Q: What does WC give for Hg<sub>3</sub>Zn<sub>3</sub>SeTe<sub>5</sub> (space group P3m1) (+1% biaxial strain in the (0001) plane)?
A: The mean atomic volume is 30.3 Å³ per atom.

Q: What does PET-MAD-S 1.6 (machine-learned potential) give for Pd<sub>2</sub>GeIn (space group C222) (at 7.5 GPa)?
A: The mean atomic volume is 16.3 Å³ per atom.

Q: What does PBEsol give for HfSn<sub>3</sub>O<sub>8</sub> (space group P-42m)?
A: The mean atomic volume is 11.3 Å³ per atom.

Task: estimate the PBE result for a 2D slab of ScVTe<sub>10</sub> (-1.6% biaxial strain in its plane).
Answer: mean density of states in a window of roughly ±0.2 eV centred on E<sub>F</sub> 0.392 states/eV per atom, spin polarisation near the Fermi level 34.58 %, max. atomic spin moment m<sub>s</sub> 1.120 μ_B, strain-induced change in total energy 4.757 meV per atom and mean normal membrane stress (tension positive) -1.073 N/m

Q: What does HSE06@PBE give for cubic BaZrO3 (space group Pm-3m) (+4.5% biaxial strain in the (001) plane)?
A: The calculated band gap E<sub>g</sub> is 4.61 eV.
Measurements on unstrained BaZrO3 (Pm-3m) find a band gap of 4.97 eV (powder, 295 K, diffuse reflectance).

Q: What does HSE06 give for O3-type NaCrS<sub>2</sub>?
A: The net magnetization is 0.75 Bohr magnetons per atom.

Task: estimate the PBE result for Ag<sub>2</sub>CuAl (space group P3m1) (at 5 GPa) (remark: doubtful).
Answer: average band velocity magnitude at E<sub>F</sub> 9.257 10⁵ m/s

Task: estimate the SCAN result for In2AlN2As (space group Imm2) (remark: doubtful: it includes the strain energy of another functional's geometry).
Answer: formation energy from the elements -0.38 eV atom⁻¹

Q: What does PET-MAD-S 1.6 (machine-learned potential) give for InBN<sub>2</sub> (space group P-4m2) (remark: without LO-TO splitting)?
A: The top zone-centre optical mode is 903 cm-1.

Q: What does LDA give for Ag<sub>2</sub>CdIn<sub>2</sub>S<sub>5</sub> (space group P3m1) (remark: doubtful)?
A: The mean density of states in a window of roughly ±0.4 eV centred on E<sub>F</sub> is 0.385 states/eV per atom.

Q: What does PET-OMAD-S (machine-learned potential) give for Ba<sub>3</sub>ZrTi<sub>2</sub>O<sub>9</sub> (space group P4mm) (+0.75% biaxial strain in the (001) plane)?
A: The mean atomic volume is 13.4 Å³ per atom.

Task: estimate the PBE result for a 2D slab of CrTe<sub>2</sub> (+4% uniaxial strain in its plane, at right angles to a shortest lattice vector, other dimensions held).
Answer: WF 5.19 eV

Q: What does PBEsol give for NbW<sub>3</sub>Mo<sub>2</sub> (space group Amm2)?
A: The mean density of states in a window of roughly ±0.2 eV centred on E<sub>F</sub> is 0.450 states/eV per atom.

Task: estimate the PBE result for Zn2STe (space group P3m1) (at 1.5 GPa).
Answer: unit cell dimension a 4.074 angstrom, lattice constant c 6.706 angstrom, calculated density 5.003 g/cm^3 and avg. NN distance r<sub>NN</sub> 2.424 angstrom

Task: estimate the RPBE result for NaSr<sub>2</sub>LaTi<sub>4</sub>O<sub>12</sub> (space group P-42m).
Answer: calculated band gap E<sub>g</sub> 1.84 eV

Q: What does PET-OMat-S (machine-learned potential) give for AuSrH3 (space group Pm-3m)?
A: The longitudinal acoustic velocity (polycrystalline average) is 3.695 km/s, the transverse acoustic velocity v<sub>T</sub> in polycrystalline form is 1.751 km/s and the Debye characteristic temperature from elastic data is 253.0 K.

Q: What does r2SCAN+D3(BJ) give for CuAu-ordered Ga2AsSb (space group P-4m2)?
A: The bulk modulus is 64 GPa.

Q: What does PBE give for ReMoO<sub>5</sub> (space group Cc) (+2% biaxial strain in the (100) plane, other dimensions held)?
A: The mean density of states in a window of roughly ±0.4 eV centred on E<sub>F</sub> is 0.372 states/eV per atom, the strain-induced change in total energy is 8.820 meV per atom and the mean in-plane normal stress in the tension-positive convention is 6.280 GPa.

Q: What does r2SCAN give for CaBaZr<sub>2</sub>O<sub>6</sub> (space group P4mm) (remark: doubtful: it includes the strain energy of another functional's geometry)?
A: The formation energy from the elements is -3.54 eV atom⁻¹.

Task: estimate the PBEsol result for Cs<sub>2</sub>FI (space group R-3m) (at 4.5 GPa).
Answer: calculated smallest direct gap 3.662 eV

Task: estimate the MACE-MPA-0 (machine-learned potential) result for TiP-type HfP (remark: without LO-TO splitting).
Answer: top zone-centre optical mode 353 cm-1

Q: What does LDA give for SnPtSe<sub>4</sub> (space group P2/m)?
A: The calculated smallest direct gap is 0.539 eV.

Task: estimate the PBEsol result for InGaNSb (space group P3m1) (+2% biaxial strain in the (0001) plane).
Answer: mean atomic volume 22.0 Å³ per atom

Task: estimate the SevenNet-0 (machine-learned potential) result for Li<sub>2</sub>NbOsO<sub>6</sub> (space group R3) (+1.2% biaxial strain in the (0001) plane).
Answer: strain-induced change in total energy 1.564 meV per atom and mean in-plane normal stress in the tension-positive convention 1.938 GPa